Simulation summary

DFT (PBEsol) predicts that a (110) slab of tetragonal Ru1 Ti2 W1 (space group P4/mmm) (4.3 Å film) has a surface formation energy of 2.7 J/m2.

MACE-MPA-0 (machine-learned potential) gives the (11-20) surface of Zr3TiAs4 (space group P3m1) (7.5 Å film) a surface formation energy of 1.3 J/m2.

HSE06 hybrid DFT predicts that a (001)-oriented film of Cr2 O6 Te1 (about 9 Å thick) has an IP of 8.1 eV.

SG4 predicts that a (10-10) slab of trigonal Ba6 Cu1 Ni1 (space group P-31c) (13.2 Å film) has a D(E) averaged from about 0.2 eV below to about 0.2 eV above EF of 0.951 states/eV per atom.

MACE-MPA-0 (machine-learned potential) gives orthorhombic Nb6 Ta1 Zr1 (space group Amm2) an atomic volume of 19 Å3/atom.

Experimentally, bulk Ge1 Pb4 Se5 (alloy, Fm-3m) has a band gap of 0.35 eV (300 K). HSE06 hybrid DFT gives a (110) slab of tetragonal Ge1 Pb4 Se5 (space group I4) (13.4 Å film) a calculated lowest direct band-gap energy E_dir of 1.538 eV.

r2SCAN+SOC gives the point defect P_Te (3-fold site) in Chevrel-phase Mo3Te4 (1 in 16) a calculated occupied-unoccupied gap of 0.000 eV.

r2SCAN meta-GGA predicts that the point defect Na_Bi in rhombohedral BiAlO3 (space group R3c) (1 in 8) has a cell parameter a of 5.343 Å, a unit-cell edge length c of 13.17 Å, an average distance from the impurity site to the 6 nearest atoms of 2.504 Å and a relative change in mean atomic volume of -2.145 %.

rVV10 gives the point defect V_Se× (site 1 of 3) in monoclinic ordered Hf0.5Ti0.5Se1.5Te0.5 (space group Pm) (24-atom cell, from the pure elements) a defect formation enthalpy ΔHf of 2.7 eV.

HSE06 hybrid DFT gives a (001) slab of tetragonal N5 Ti2 V2 Zr1 (space group I4/mmm) (10.6 Å film) a calculated energy gap of 0.0 eV.

r2SCAN meta-GGA predicts that a (010) slab of orthorhombic Co1 Ni2 Te2 (space group Ibam) (10.4 Å film) has a surface formation energy of 0.4 J/m2.

WC predicts that a (100) slab of tetragonal Bi1 Mg1 Rb1 (space group P4/nmm) (4.9 Å film) (remark: doubtful: it includes the strain energy of another functional's geometry) has a surface formation energy of 0.3 J/m2.

DFT-LDA gives a neutral W vacancy in ZrNbW4 (space group F-43m) (24-atom cell) a D(E) averaged from about 0.4 eV below to about 0.4 eV above EF of 0.688 states/eV per atom.

SCAN predicts that cubic Al2 Pd1 (space group Fm-3m) has a D(E) averaged from about 0.4 eV below to about 0.4 eV above EF of 0.363 states/eV per atom.

r2SCAN meta-GGA predicts that a (10-11) slab of ζ-V4C3 (10.0 Å film) has a D(E) averaged from about 0.2 eV below to about 0.2 eV above EF of 0.535 states/eV per atom.

DFT (PBEsol) predicts that Ti2V4Co5Ir (space group Imm2) has a magnetic moment of 0.8 μB/atom.

DFT (PBEsol) predicts that HgZn3S2Se2 (space group Pmm2) has an electron effective mass of 0.08 mₑ.

r2SCAN meta-GGA predicts that a (100) slab of tetragonal Co1 Fe4 Pt3 (space group I4/mmm) (5.6 Å film) has a surface formation energy of 2.3 J/m2.

r2SCAN meta-GGA predicts that rhombohedral Sb1 Sc2 Te1 (space group R3m) has an E_form of -1.2 eV per atom.

DFT (PBEsol) gives the point defect Pd_Sc× in tetragonal La1 Pd2 Sc1 (space group P4/mmm) (32-atom cell, from the pure elements) a defect formation enthalpy ΔHf of 1.0 eV.

rMS-RPBEl predicts that triclinic Cl6 Sb1 Se11 (space group P1) (middle pair) (remark: doubtful: it includes the strain energy of another functional's geometry) has a pair interaction energy E_int (negative values indicate attraction) of 0.093 eV.

MACE-MPA-0 (machine-learned potential) predicts that Al substituting for Co in Sc2CoGa (space group P4/mmm) (1 in 8) has a substitution energy of 0.0 eV.

HISS predicts that a (110) slab of orthorhombic Pd5 Pt4 Zn1 (space group Pmmm) (9.0 Å film) has a D(E) averaged from about 0.2 eV below to about 0.2 eV above EF of 0.706 states/eV per atom.

DFT-LDA gives Na3Li3ZnNi2O6 (space group P31m) (remark: doubtful: it includes the strain energy of another functional's geometry) an energy of mixing ΔE_mix (reference states: NaLiZnO2 and NaLiNiO2, both in space group P3m1) of 24.86 meV/atom.

DFT-LDA predicts that the point defect Cd_Zn in tetragonal ordered Mg0.5Hg0.25Zn0.25Te (space group P-4m2) (1 in 4) (remark: doubtful: it includes the strain energy of another functional's geometry) has a substitution energy of -0.1 eV.

DFT (PBEsol) gives the (010) surface of Hf3Pt2PdZnIn2 (space group Amm2) (19.3 Å film) a surface formation energy of 1.9 J/m2.

In the lab, NaCN (Pmmn) shows a = 3.621, b = 5.446, c = 4.823 Å (5 K, neutron powder diffraction, on the paper's own axes). In the lab, NaCN (Fm-3m) shows a density of 1.6 g/cm³ (298 K). r2SCAN meta-GGA gives antiferroelectric NaCN (space group Pmmn) a cell parameter a of 3.590 Å, a lattice constant b of 5.373 Å, a unit-cell edge length c of 4.844 Å, a volumetric mass density of 1.742 g/cc, an avg. NN distance rNN of 1.606 Å and a mean nearest-neighbour distance of N of 1.173 Å.

r2SCAN meta-GGA gives a neutral Al vacancy (12-fold site) in TiRhAl5 (space group P4/mmm) (28-atom cell, from the pure elements) a defect formation enthalpy ΔHf of 1.8 eV.

DFT (PBEsol) predicts that Mg substituting for Li in K5LiSb2 (space group R-3m) (1 in 4) (remark: doubtful) has a substitution energy of 0.9 eV.

DFT-LDA predicts that S substituting for P (site 1 of 4) in Al8P5Sb3 (space group Amm2) (1 in 20) (remark: doubtful) has a substitution energy of 0.0 eV.

DFT-LDA predicts that a (100) slab of orthorhombic Ag2 Ca3 Zn1 (space group Cmmm) (12.8 Å film) has a work function Φ of 3.1 eV.

SCAN+rVV10 predicts that the point defect V_Al× (site 1 of 5) in triclinic Al9 Co1 Mo2 (space group P1) (36-atom cell) has a D(E) averaged from about 0.4 eV below to about 0.4 eV above EF of 0.479 states/eV per atom.